r²SCAN+rVV10 fit to orders gives rhombohedral chromium trichloride (transition: Curie) a paramagnetic Curie temperature θp by total-energy mapping of magnetic orders of 50 K, a width of the magnon spectrum from mapping the energies of magnetic orders onto a spin model of 16 meV and a magnon stiffness by total-energy mapping analysis of 14 meV Å². Experiment gives it a highest magnon energy of 8 meV (at 5 K, by inelastic neutron scattering, on a single crystal). Experiment gives CrCl3 (phase not stated) a Curie-Weiss temperature of 30 K. PBE+U fit to orders gives Cr2VWO8 (Immm, orthorhombic) (transition: Curie) a paramagnetic Curie temperature θp by total-energy mapping of magnetic orders of 100 K, a width of the magnon spectrum from mapping the energies of magnetic orders onto a spin model of 127 meV and a magnon stiffness by total-energy mapping analysis of 70 meV Å². r²SCAN fit to orders predicts that Ba2Mn2CuAlP4 (Pccm, orthorhombic) (transition: Néel) has a paramagnetic Curie temperature θp by total-energy mapping of magnetic orders of -2548 K, a width of the magnon spectrum from mapping the energies of magnetic orders onto a spin model of 240 meV and a spin-wave speed c from a spin model fitted to the energies of magnetic orderings of 29.4 km/s. r²SCAN+rVV10 fit to orders gives Ba3Mn9Sb2As6 (I-4m2) (transition: Curie) a paramagnetic Curie temperature θp by total-energy mapping of magnetic orders of -2057 K. r²SCAN+rVV10 fit to orders gives KLiWCl6 (Pmmm, orthorhombic) (transition: Néel) a paramagnetic Curie temperature θp by total-energy mapping of magnetic orders of -396 K. r²SCAN+U fit to orders gives MnF3 (manganese trifluoride) (C2/c, monoclinic) (transition: Curie) a paramagnetic Curie temperature θp by total-energy mapping of magnetic orders of 216 K, a width of the magnon spectrum from mapping the energies of magnetic orders onto a spin model of 58 meV and a magnon stiffness by total-energy mapping analysis of 52 meV Å². In experiments on it, the Curie-Weiss temperature is 8 K (Curie-Weiss fit above about 50 K, magnetic susceptibility). r²SCAN+U fit to orders predicts that Ba2NbMoO6 (Fm-3m, cubic) (transition: Néel) has a paramagnetic Curie temperature θp by total-energy mapping of magnetic orders of -444 K. PBE+U fit to orders gives V2O3F (Amm2, orthorhombic) (transition: Curie) a paramagnetic Curie temperature θp by total-energy mapping of magnetic orders of 134 K. Measurements on V2O3F (rutile, P42/mnm) find a Curie-Weiss temperature of -70 K.